ZrTiNbN3 (zirconium titanium niobium nitride) [#149] by optB86b-vdW => E_form -1.4 eV/atom
SbTaO4 [#30] by RPA@r2SCAN => E_form -2.3 eV/atom
BaCuGa2 [R-3m] by revTPSS (remark: doubtful: it includes the strain energy of another functional's geometry) => E_form -0.3 eV/atom
YCu2P2 [P-3m1] by SCAN+rVV10 => E_form -0.8 eV/atom
Li2SnS3 (lithium tin sulfide) [#44] by r2SCAN => E_form -1.1 eV/atom
Zn-Ir-Sn compound ZnIr2Sn2 [#164] by r2SCAN+SOC => E_form -0.2 eV/atom
B2PAs [I-42d] by PBEsol => E_form -0.2 eV/atom
Au2SiSe3 [#36] by r2SCAN+D3(BJ) => E_form -0.2 eV/atom
NaAlO2 [I-42d] by mBEEF => E_form -2.9 eV/atom; vs observed: NaAlO2 (Pna21): formation enthalpy = -1130 kJ/mol, or -2.94 eV/atom (298 K, thermochemical tables)
Ca2MnO3 (calcium manganese oxide) [#71] by r2SCAN+rVV10 => E_form -2.8 eV/atom
V-Ir compound VIr [#221] by MS1 => E_form -0.3 eV/atom
Cs-Ag-Bi compound CsAg2Bi [#59] by LDA => E_form -0.1 eV/atom
HgCN2 [#14] by r2SCAN+SOC (remark: doubtful: it includes the strain energy of another functional's geometry) => E_form 0.4 eV/atom; vs observed: HgCN2 (phase not stated): formation enthalpy = 276 kJ/mol (298 K)
CaSnO3 (calcium tin oxide) [#74] by PBEsol => E_form -2.3 eV/atom
BaAg2HfSe3S [#1] by BEEF-vdW => E_form -1.1 eV/atom
CsK2InCl4 (cesium potassium indium chloride) [#10] by r2SCAN => E_form -1.9 eV/atom
Hg4STe2Se [#8] by r2SCAN => E_form -0.2 eV/atom
MgCd3TeS3 [#8] by HSE06 => E_form -0.9 eV/atom
LaAuAs [I41md] by HSE06 => E_form -1.1 eV/atom
AgInZrTe3 (silver indium zirconium telluride) [#11] by r2SCAN => E_form -0.6 eV/atom
BaPbSe3 (barium lead selenide) [#12] by HSE06 => E_form -1.0 eV/atom
Cr-Au compound CrAu5 [#65] by r2SCAN+rVV10 (remark: doubtful: it includes the strain energy of another functional's geometry) => E_form -0.1 eV/atom
Cr2Ni5Pt [I4/mmm] by MACE-MPA-0 (machine-learned potential) => E_form -0.1 eV/atom
Nb-Ti-Ru compound NbTi2Ru [#123] by PET-OMat-S (machine-learned potential) => E_form -0.4 eV/atom